NaTiNBr (R3m), +3% biaxial strain parallel to (0001) by optB86b-vdW → average vF 1.476 10⁵ m/s, largest single-site spin moment (m_max) 0.822 Bohr magnetons, strain energy per atom 18.35 meV per atom, half-trace of the in-plane stress tensor (compression negative) 5.913 GPa
α-diarsenic tritelluride (C2/m) by r2SCAN+D3(BJ) (remark: without LO-TO splitting) → highest Γ-point phonon frequency 204 cm^-1 [measured: highest zone-centre phonon 200 cm⁻¹ (alpha, monoclinic, powder, 300 K, Raman spectroscopy)]
RuFe3N (C2) by GGA-PBEsol → average DOS within approximately ±0.2 eV of the Fermi level 0.911 states/eV per atom, DOS spin polarization near EF -29.38 %, largest single-site spin moment (m_max) 2.460 Bohr magnetons
CoZnTe2 (R3m), under uniaxial strain of +1.5% in the [1-100] direction by GGA-PBEsol → net spin moment 0.39 μB per atom
Co (Fm-3m) by GGA-PBE (remark: doubtful) → density 9.531 g/cc, mean distance to the closest neighbouring atom 2.440 angstrom, lattice parameter a 3.450 angstrom, mean Co-site bond distance (CN = 12) 2.440 angstrom [measured: density 8.7 g/cm³ (β, 293 K), a = 3.55 Å (fcc, 298 K)]
CrCoB2 (Amm2) by revPBE → average DOS within approximately ±0.2 eV of the Fermi level 0.803 states/eV per atom, average vF 2.131 10⁵ m/s
LiAu2CuSe2 (P-6m2) by PET-OMAD-S (machine-learned potential) → formation energy from the elements -0.09 eV/atom
Sn4S7Se (R3m), +3.6% biaxial strain parallel to (0001) by HSE06 hybrid DFT → calculated band gap 1.56 eV